Simulation summary

In experiments on Ga2O3 (β, C2/m) at ambient pressure, the smallest direct gap is 4.9 eV (ARPES). According to GGA-PBE, Ga2O3 (space group Ia-3) (at 5 GPa) has a calculated direct band gap of 2.516 eV.

At the DFT-LDA level, FeCoPt (space group I4mm) (on the lattice of FeCoNi) shows a calculated energy band gap of 0.00 eV.

At the REBO (force field) level, a sheet of MoS2 (+3% uniaxial strain along a shortest lattice vector, other dimensions held) (remark: without LO-TO splitting) shows a maximum zone-center phonon frequency (no LO-TO splitting) of 498 1/cm.

At the r2SCAN+rVV10 level, BAs (space group P6<sub>3</sub>/mmc) (biaxial ε<sub>∥</sub> = -1%, (0001) plane) shows a total energy per atom referenced to zero strain of 5.555 meV per atom and a ⟨σ<sub>∥</sub>⟩ (tension positive) of -4.873 GPa.

At the GFN1-xTB (tight binding) level, TiN (uniaxial [111] strain of +1%) (remark: without LO-TO splitting) shows a maximum zone-center phonon frequency (no LO-TO splitting) of 279 1/cm.

At the GGA-PBE level, GeSiO<sub>3</sub> (space group Amm2) shows a unit-cell parameter a of 3.009 Å, a lattice constant b of 5.839 Å, a lattice constant c of 6.932 Å, a crystal density of 4.055 g cm⁻³ and a mean nearest-neighbour distance of 1.766 Å.

At the PBE+D3(BJ) level, W3VS7Se (space group P3m1) (+2.4% biaxial strain in the (0001) plane) shows a relative change in the (0001) interplanar spacing of -0.739 %.

According to MACE-MPA-0 (machine-learned potential), VTaC<sub>2</sub> (space group P4/mmm) has a lowest zone-centre optic mode frequency (negative when imaginary) of 160.2 1/cm.

When InP (F-43m) is measured, the volume is 25.27 Å³/atom (diffraction). At the GGA-PBEsol level, InP shows a volume of 25.3 Å³/atom.

According to PET-OMat-S (machine-learned potential), Ag<sub>3</sub>Cu<sub>3</sub>SnGe (space group Pmm2) has a Voigt–Reuss–Hill shear modulus of 20.91 GPa and a Hill-averaged Young's modulus of 58.17 GPa.

According to r²SCAN, TaVCo<sub>6</sub> (space group P-6m2) has a unit-cell parameter a of 5.038 Å, a lattice constant c of 4.052 Å, a crystal density of 10.92 g cm⁻³ and a mean nearest-neighbour distance of 2.444 Å.

According to GGA-PBEsol, PtNi<sub>3</sub>Si<sub>8</sub> (space group Cmmm) has a calculated energy band gap of 0.00 eV.